DFT results

AlB4NP4 (space group R3m) (at 5 GPa) was studied in GFN1-xTB (tight binding), where its V/N equals 12.1 Å³ per atom.
Sn2H6Cl5SeTa (space group Cmc21, #36) was studied in rVV10, where its V/N equals 21.2 Å³ per atom.
Within r2SCAN+rVV10, Mn2GeCl6 (space group C2/m) (spins parallel) is found to have a V/N of 23.6 Å³ per atom.
TiNi2Al (space group Fm-3m, #225) (+0.8% equibiaxial strain in (001)) was studied in DFT-PBEsol, where its V/N equals 12.4 Å³ per atom.
delafossite YCuO2 (space group R-3m, #166) (-1.2% equibiaxial strain in (10-10)) was studied in DFT-r2SCAN, where its V/N equals 15.1 Å³ per atom.
Al6PSb5 (space group Pmmm, #47) (pressure: 1.5 GPa) was studied in BEEF-vdW, where its V/N equals 20.9 Å³ per atom.
InGaAl3Sb5 (space group R3m) (R3m order with 29% unlike pairs) was studied in DFT-PBEsol, where its V/N equals 30.2 Å³ per atom.
InSiO3 (space group P-31m) (-3% uniaxial strain along [1-100]) was studied in DFT-r2SCAN, where its V/N equals 13.4 Å³ per atom.
Ge2SSeTe2 (space group P2, #3) was studied in DFT-PBEsol, where its V/N equals 29.2 Å³ per atom.
Within r2SCAN+D3(BJ), C6H6N2OS2 (space group P21, #4) is found to have a V/N of 11.2 Å³ per atom. Experimentally, it has a volume of 11.79 Å³/atom (203 K, diffraction).
Within DFT-HSE06, La3PtPd8 (space group R-3m, #166) is found to have a V/N of 19.3 Å³ per atom.
Within WC, Hg3ZnTe4 (space group Pmm2, #25) is found to have a V/N of 32.2 Å³ per atom.